DFT results

At the DFT (r2SCAN) level, Ti₄MnN₂ (space group I4/mmm) shows an energy of formation of -1.24 eV/atom.
According to DFT (r2SCAN), Na₂MgC₄ (space group P4₂/nnm) has an energy of formation of 0.17 eV/atom.
According to DFT (PBE), Cs₂LiLaI₆ (space group Fm-3m) has an energy of formation of -1.50 eV/atom.
At the DFT (r2SCAN) level, HfRh₃C (space group Pm-3m) shows an energy of formation of -0.36 eV/atom.
According to DFT (r2SCAN), MgBeTe₂ (space group I-42d) has an energy of formation of -0.72 eV/atom.
At the hybrid DFT (HSE06) level, PbThF₆ (space group P-6m2) shows an energy of formation of -3.52 eV/atom.
At the DFT (PBE) level, K₂SiH₇ (space group R-3m) shows an energy of formation of -0.14 eV/atom.
At the r2SCAN+U level, FeGeF₆ (space group P-1) shows an energy of formation of -2.65 eV/atom.
At the DFT (PBE) level, EuPd₃ (space group Pm-3m) shows an energy of formation of -0.57 eV/atom.
According to DFT (r2SCAN), TlCuSe (space group P4/nmm) has an energy of formation of -0.30 eV/atom. When it is measured, the formation enthalpy is -81.37 kJ/mol, or -0.2811 eV/atom (298 K, EMF of cells with a Cu+ solid electrolyte).
At the r2SCAN+U level, Mn3(BO3)2 (space group R3c) shows an energy of formation of -2.33 eV/atom.
According to DFT (PBE), YCoBH (space group P4/nmm) has an energy of formation of -0.63 eV/atom.